- monoclinic GaAl3N4 (space group Pm), iron on the aluminum site: r²SCAN, against HSE06's band edges defect's donor level, below the conduction-band bottom 4.09 eV, defect's acceptor level, above the valence-band top 3.57 eV, defect's deepest level, from the nearer band edge 1.36 eV
- hexagonal CaCuP (space group P63/mmc): DFT (r2SCAN) energy of formation -1.0 eV/atom
- orthorhombic AgZnGaTe3 (space group C2221): hybrid DFT (HSE06) volume 30 Å³/atom
- ZnGa2TiN4 (space group I-42m), (110) surface: r²SCAN+rVV10 (remark: from the mean of two faces 1.8 eV apart) semilocal electron affinity 2.57 eV, semilocal ionisation energy 5.58 eV
- rhodonite (CaMn4Si5O15), (1-11) face: r²SCAN+U surface energy 0.8 J/m2
- orthorhombic Ga5As3Se3 (space group Pmm2): hybrid DFT (HSE06) computed least direct gap 1.41 eV, computed band gap with spin-orbit coupling 1.38 eV; vs observed: Ga2.5As1.5Se1.5 (alloy, sphalerite, F-43m): band gap = 1.6 eV (conductivity and Hall vs temperature)
- orthorhombic Ti4GeSi7 (space group I212121), iron interstitial: DFT (r2SCAN) binding energy of one added Fe atom -1.38 eV, volume that one added Fe atom takes up 16.4 Å³, change of the cell's net moment with one Fe atom added 0.00 μB
- triclinic Rb7KNa4Ce4F24 (space group P1): r²SCAN+U volume 18 Å³/atom
- CaMg3Ag2 (space group P6/mmm): DFT (r2SCAN) shear modulus 24 GPa, Young's modulus 62 GPa
- SrBrCl (space group F-43m): an estimate of Ce³⁺'s light (r²SCAN+U ΔSCF and a learned potential's force constants, scaled to measurement) estimated energy of Ce³⁺'s 5d-4f emission 3.54 eV
- tetragonal Fe5GaAl4 (space group P4/mmm): DFT (r2SCAN) shear modulus 80 GPa, Young's modulus 203 GPa
- rhombohedral HfGa8C7 (space group R-3m): DFT (r2SCAN) bulk modulus 158 GPa
- monoclinic Sc2Ti2N3 (space group C2/m), anion: N: DFT (r2SCAN) energy of hydrolysis to NH3 -3.57 eV per H₂O
- orthorhombic LiNb3Cl8 (space group Cmce): DFT (r2SCAN) computed least direct gap 1.02 eV
- Sc6GaS4 (space group Cmcm), (130) surface: DFT (PBEsol) work function 3.2 eV
- monoclinic Hf2Ta2C3 (space group C2/m), hydrogen interstitial: DFT (r2SCAN) binding energy of one added H atom 0.34 eV, volume that one added H atom takes up 0.4 Å³, change of the cell's net moment with one H atom added 0.00 μB